{"formula": "tetragonal silicon diselenide", "sg": "I4̄2d, #122", "xc": "DFT-PBEsol", "remark": "doubtful", "Tr(κ_L)/3 at 300 K [W/m·K]": 4.673, "κ_ph(300 K) perpendicular to the c axis [W/m·K]": 4.354, "lattice contribution to the c-axis thermal conductivity at 300 K [W/m·K]": 5.312, "average lattice thermal conductivity of the isotopically pure crystal at 300 K [W/m·K]": 4.869}
{"formula": "B1 barium selenide", "xc": "PBE+SOC", "theoretical min. direct gap [eV]": 1.904, "experiment": "smallest direct gap = 3.66 eV (NaCl type, single crystal, 2 K, direct gap at X point)"}
{"formula": "tetragonal HfTaNb₂C₄", "sg": "I4̄m2, #119", "xc": "DFT-r2SCAN", "mean atomic volume [Å³ per atom]": 11}
{"formula": "anti-CdI2-type tantalum hemicarbide", "case": "at 3 GPa", "xc": "DFT-PBEsol", "mean atomic volume [Å³ per atom]": 13, "experiment": "Ta2C (P-3m1) at ambient pressure: volume = 13.77 Å³/atom (293 K, diffraction)"}
{"formula": "tetragonal niobium phosphide", "sg": "I4₁md, #109", "xc": "AM05", "mean atomic volume [Å³ per atom]": 16}
{"formula": "cubic Ni₃RhAl₄", "sg": "Im3̄m, #229", "xc": "LAK", "mean density of states in a window of roughly ±0.4 eV centred on E_F [states/eV per atom]": 0.516, "mixing enthalpy with respect to Pm3̄m NiAl and Pm3̄m RhAl [meV/atom]": 37.03}
{"formula": "W3Ta", "sg": "P42/mmc", "xc": "MACE-MPA-0 (machine-learned potential)", "isotropic shear modulus μ (Hill approximation) [GPa]": 84.01, "aggregate Young's modulus Y (VRH) [GPa]": 227.4, "C11 [GPa]": 470.9, "C12 [GPa]": 163.6, "C13 [GPa]": 164.9, "C33 [GPa]": 401.3}
{"formula": "tetragonal Cd₂STe", "sg": "P4̄m2, #115", "xc": "DFT-HSE06", "theoretical band gap [eV]": 1.4}